Within PBEsol, tetragonal PbZrO3 (space group No. 99) (+0.75% biaxial strain in the (001) plane) is found to have a computed bandgap energy of 2.13 eV.
Within HSE03, BaTiTe2H2 (space group Pmm2) (+0.75% biaxial strain in the (100) plane) is found to have a computed bandgap energy of 0.47 eV.
Within GW (G0W0 from PBEsol), trigonal Ge2As2Te5 (space group No. 164) is found to have a computed bandgap energy of 0.38 eV.
Within PBEsol, trigonal ordered Mg0.25Zn0.75S0.5Se0.5 (space group No. 156) is found to have a computed bandgap energy of 1.47 eV.
Within HSE06@PBE, cubic perovskite KMgF3 (space group No. 221) (+0.5% biaxial strain in the (110) plane) is found to have a computed bandgap energy of 9.14 eV.
Within LDA (VWN), monoclinic ordered Zr0.5Ti0.5GeSi (space group No. 5) is found to have a computed bandgap energy of 0.00 eV.
Within PW91, Hf4ZrN5 (space group R-3m) is found to have a computed bandgap energy of 0.00 eV.
Within HSE06, a free-standing 2D crystal of FeClI is found to have a computed bandgap energy of 0.00 eV.
trigonal NbSi5C3Ge3 (space group No. 156) (+1.2% biaxial strain in the (0001) plane) was studied in rSCAN, where its computed bandgap energy equals 0.00 eV.
In experiments on Mg0.25Zn0.75O (alloy, wurtzite, P63mc), the band gap is 3.8 eV (film, 300 K, optical absorption). orthorhombic ordered Mg0.25Zn0.75O (space group No. 38) (-1.2% biaxial strain in the (010) plane) was studied in PBE+D3(BJ), where its computed bandgap energy equals 1.32 eV.
tetragonal ordered K0.5Na0.5TaO3 (space group No. 123) was studied in HSE06, where its computed bandgap energy equals 3.66 eV.
orthorhombic HfGeSi2O8 (space group No. 44) (at 5 GPa) was studied in PBEsol, where its computed bandgap energy equals 2.82 eV.